HSE06 gives rhombohedral silver aluminum sulfide (AgAlS2) [R-3m, #166] a calculated band gap of 1.91 eV. Measurements on AgAlS2 (chalcopyrite, I-42d) find a band gap of 3.13 eV.

HSE06 gives orthorhombic AlO(OH) [Cmc2_1, #36] a calculated band gap of 7.34 eV.

r2SCAN gives As2S3 [P4132] a calculated band gap of 2.72 eV. When As2S3 (monoclinic, P21/c) is measured, the band gap is 2.5 eV.

HSE06 gives trigonal Zr2N2Se [P-3m1, #164] a calculated band gap of 1.14 eV.

HSE06 predicts that tetragonal Pb2InBr4Cl [I4/mcm, #140] has a calculated band gap of 3.16 eV.

HSE06 predicts that tetragonal lithium magnesium vanadium oxide (LiMgVO4) [I-4, #82] has a calculated band gap of 5.40 eV. When LiMgVO4 (Cmcm) is measured, the band gap is 3.43 eV (powder, UV-Vis diffuse reflectance).

PBE gives tetragonal cesium thallium bromide (CsTl4Br5) [P4/m, #83] a calculated band gap of 2.70 eV.

r2SCAN gives trigonal NaGeOsO6 [P312, #149] a calculated band gap of 0.25 eV.

HSE06 predicts that rhombohedral LuOCl [R-3m, #166] has a calculated band gap of 6.11 eV.

r2SCAN predicts that tetragonal barium zirconium rhenium oxide (Ba2ZrReO6) [I4/mcm, #140] has a calculated band gap of 1.47 eV.

HSE06 gives orthorhombic rubidium copper tantalum selenide (Rb2CuTaSe4) [Fddd, #70] a calculated band gap of 2.92 eV.

HSE06 predicts that Sn2OF5 [C2/m] has a calculated band gap of 3.32 eV.

r2SCAN predicts that monoclinic silver tin fluoride (AgSnF8) [C2/c, #15] has a calculated band gap of 0.96 eV.

GW (G0W0@r2SCAN) predicts that Ca3PdBr4 [P-3m1] (start: r²SCAN) has a calculated band gap of 1.78 eV.

HSE06 gives orthorhombic cesium zinc scandium telluride (CsZnScTe3) [Cmcm, #63] a calculated band gap of 1.78 eV.

HSE06 gives rhombohedral rubidium lithium indium iodide (Rb2LiInI6) [R-3, #148] a calculated band gap of 1.96 eV.

PBE0 predicts that orthorhombic Th3O4F4 [Cmmm, #65] has a calculated band gap of 6.29 eV.

r2SCAN predicts that NaNiAs [P4/nmm] has a calculated band gap of 0.00 eV.

HSE06 predicts that cubic sodium lithium gallium antimonide (NaLiGaSb) [F-43m, #216] has a calculated band gap of 0.69 eV.

PBE+U predicts that monoclinic LiFeP2O7 [C2, #5] has a calculated band gap of 2.19 eV. In experiments on LiFeP2O7 (P21), the optical gap is 2.58 eV (single crystal, absorption edge in optical transmission).

r2SCAN gives orthorhombic lanthanum chromium selenide (LaCrSe3) [Pnma, #62] a calculated band gap of 0.34 eV.

r2SCAN+rVV10 predicts that orthorhombic intermetallic Re2TcNi2 [Cmcm, #63] has a calculated band gap of 0.00 eV.

r2SCAN gives rhombohedral rubidium neodymium telluride (RbNdTe2) [R-3m, #166] (remark: 4f levels left out) a calculated band gap of 1.63 eV.

HSE06 predicts that rhombohedral potassium palladium fluoride (KPd2F6) [R-3, #148] has a calculated band gap of 2.24 eV.

r2SCANh gives tetragonal lithium tantalum sulfide (Li3TaS4) [I-42m, #121] a calculated band gap of 3.81 eV.

HSE06 gives tetragonal CsBF4 [P4/nmm, #129] a calculated band gap of 9.73 eV.

HSE06 predicts that trigonal Rb2BaHfSi2O8 [P-3m1, #164] has a calculated band gap of 5.89 eV.

r2SCAN predicts that orthorhombic strontium hafnium oxide (SrHfO3) [Cmcm, #63] has a calculated band gap of 3.59 eV. Measurements on SrHfO3 (cubic perovskite, Pm-3m) find a band gap of 6.1 eV.

HSE06 gives tetragonal rubidium silver vanadium sulfide (RbAg2VS4) [I-42m, #121] a calculated band gap of 0.57 eV.

HSE06 gives monoclinic Nb4O5Cl8 [C2, #5] a calculated band gap of 1.83 eV.

HSE06 predicts that triclinic rubidium indium tin telluride (RbInSn2Te6) [P1, #1] has a calculated band gap of 1.65 eV.

r2SCAN+U+rVV10 predicts that monoclinic titanium chloride (TiCl3) [C2, #5] has a calculated band gap of 1.60 eV.